Calculated properties

BaCu2Si(100) surface (Pmmn), film 4.2 angstroms in thickness by PBEsol → calculated VBM–CBM gap 0.00 eV
MgCd2Hg2Te5 (R3m) by r²SCAN+D4 → calculated VBM–CBM gap 0.44 eV
La3Pt2Ge4(010) surface (C2/m), film 8.7 angstroms in thickness by HSE12s → calculated VBM–CBM gap 0.00 eV
PtTe(101) surface (P42/mmc), film 13.6 angstroms in thickness by HSE06 → calculated VBM–CBM gap 0.52 eV; vs expt.: bulk PtTe (R-3m): band gap = 0 eV (a metal, no gap)
BaNbRhAs2(100) surface (I-4m2), film 12.2 angstroms in thickness by r²SCAN+SOC → calculated VBM–CBM gap 0.00 eV
MgPb2SSe2(11-20) surface (P3m1), film 10.2 angstroms in thickness by r²SCAN → calculated VBM–CBM gap 1.64 eV
Mg2ScCd (I4/mmm) by LAK → calculated VBM–CBM gap 0.00 eV
TiTa6Nb2(10-10) surface (P-3m1), film 8.0 angstroms in thickness by optB88-vdW → calculated VBM–CBM gap 0.00 eV